{"compound": "Fe1 Nb1 Ti1", "space_group": "Imma", "method": "optB88-vdW", "net magnetic moment μ [μ_B/atom]": 0.27}
{"compound": "Br4 Ca1 Cl2 Mn1", "space_group": "C2", "method": "rVV10", "mean atomic volume [Å³/atom]": 28.2}
{"compound": "Mg3Pd6Ag2Au", "space_group": "C2/m", "method": "PET-OMAD-S (machine-learned potential)", "S-wave velocity of the polycrystalline material [km s⁻¹]": 2.223, "θD from elastic constants [K]": 297.9}
{"compound": "3R-NbSe2", "experiment": "volume 21.62 Å³/atom (diffraction)", "method": "r²SCAN+D3(BJ)", "mean atomic volume [Å³/atom]": 22.0}